compound & symmetry & theory & calculated band-gap energy [eV] & lab value \\
\hline
Na3Cd3RuO8 & R-3m & DFT-r2SCAN & 0.00 & - \\
LiGeSe2 & P-1 & DFT-HSE06 & 2.06 & band gap 2.08 eV (UV-visible-NIR diffuse reflectance) \\
InSiAs & Imm2 & DFT-HSE06 & 1.17 & - \\
ScCmGe2O7 & C2 & DFT-r2SCAN & 3.47 & - \\